Calculated properties

Within GGA-PBE, antiperovskite Cr3PtN (+1.2% biaxial strain parallel to (111)) is found to have a volume of 11.5 Å³ per atom.

Within rev-vdW-DF2, ordered Bi2Se1.5Te1.5 (C2/m) is found to have a volume of 32.3 Å³ per atom.

FeCo2Pd (P4mm) was studied in GGA-PBE, where its volume equals 12.4 Å³ per atom.

Within DFT-LDA, Ga2AlSb3 (I-4m2) is found to have a volume of 27.9 Å³ per atom.

Within PBE+D3(BJ), LiAgSe (P4/nmm) (-1% biaxial strain parallel to (001)) is found to have a volume of 17.2 Å³ per atom.

artroeite (H2PbAlO2F3) (-2.4% biaxial strain parallel to (001)) was studied in GGA-PBE, where its volume equals 11.2 Å³ per atom. In the lab, unstrained H2PbAlO2F3 (P-1) shows a volume of 11.03 Å³/atom (diffraction).

ordered Si0.5Ge0.5 (P3m1) (+0.75% biaxial strain parallel to (0001)) was studied in GFN1-xTB (tight binding), where its volume equals 23.4 Å³ per atom.

Li2NbBiSe6 (R-3) (P = 3 GPa) was studied in CHGNet 0.3.0 (machine-learned potential), where its volume equals 22.8 Å³ per atom.

Within GGA-PBE, Sr2HfRuO6 (C2/m) (-2% biaxial strain parallel to (001)) is found to have a volume of 12.9 Å³ per atom.

cubic HfO2 (P = 3 GPa) was studied in r²SCAN, where its volume equals 10.7 Å³ per atom. As measured, HfO2 (Fm-3m) at ambient pressure has a volume of 11.15 Å³/atom (diffraction).

Within GGA-PBE, CoNiSi2 (Pmn21) is found to have a volume of 12.0 Å³ per atom.

InAlSb2 (P-4m2) (+1.5% biaxial strain in the (001) plane) was studied in PET-OMat-S (machine-learned potential), where its volume equals 33.7 Å³ per atom.

InAg3O2 (Cmce) was studied in GGA-PBEsol, where its volume equals 18.5 Å³ per atom.

Ba2MnNiO6 (P4/mmm) (+0.5% uniaxial strain along [110]) was studied in GGA-PBE, where its volume equals 12.5 Å³ per atom.

Hf5Si3 (P63/mcm) was studied in DFT-LDA, where its volume equals 17.6 Å³ per atom.

GeFe2O4 (Fd-3m) (at 3 GPa) was studied in MACE-MPA-0 (machine-learned potential), where its volume equals 11.1 Å³ per atom. When GeFe2O4 (Fd-3m) at ambient pressure is measured, the volume is 10.63 Å³/atom (diffraction).

Cu2ClBr (P3m1) (+0.8% biaxial strain in the (0001) plane) was studied in GGA-PBE, where its volume equals 22.1 Å³ per atom.

WTi3 (P2/m) was studied in DFT-LDA, where its volume equals 15.7 Å³ per atom.

Within r²SCAN, anhydrite (CaSO4) (Cmcm) (-1.6% biaxial strain in the (001) plane) is found to have a volume of 12.3 Å³ per atom. Experiment gives unstrained CaSO4 (Cmcm) a volume of 12.63 Å³/atom (diffraction).

Within Tersoff (force field), Ge3Si5 (Cm) (-1.5% biaxial strain in the (100) plane) is found to have a volume of 21.7 Å³ per atom.

ordered ZnS0.5Te0.5 (P3m1) (-0.75% axial strain in the [1-100] direction) was studied in GGA-PBEsol, where its volume equals 23.3 Å³ per atom.

ZrSiC2 (R3m) was studied in GGA-PBEsol, where its volume equals 13.2 Å³ per atom.

Within PET-OMAD-S (machine-learned potential), ordered Hf0.5Zr0.5N (P-6m2) (+0.8% biaxial strain parallel to (0001)) is found to have a volume of 11.7 Å³ per atom.

Within DFT-LDA, CdAs2 (I4122) (+1% biaxial strain in the (001) plane) is found to have a volume of 24.3 Å³ per atom.

Within PBE+D3(BJ), AlB5N6 (P3m1) is found to have a volume of 10.4 Å³ per atom.

Within vdW-DF-cx, ZrS2 (Fm-3m) is found to have a volume of 20.1 Å³ per atom.

RuCoSi2 (P4/mmm) (P = 3 GPa) was studied in GGA-PBEsol, where its volume equals 11.3 Å³ per atom.

TiZrGe (Cmcm) was studied in PET-MAD-S 1.6 (machine-learned potential), where its volume equals 18.5 Å³ per atom.

Within RPBE, GeSiCSn (Pmm2) (at 10 GPa) is found to have a volume of 17.3 Å³ per atom.

AlBP2 (C2/m) (P = 4 GPa) was studied in rev-vdW-DF2, where its volume equals 14.1 Å³ per atom.

GdFePt (Imma) was studied in GGA-PBE, where its volume equals 17.9 Å³ per atom.

Mn3Co3Si2 (P-4m2) was studied in PET-OMat-S (machine-learned potential), where its volume equals 11.3 Å³ per atom.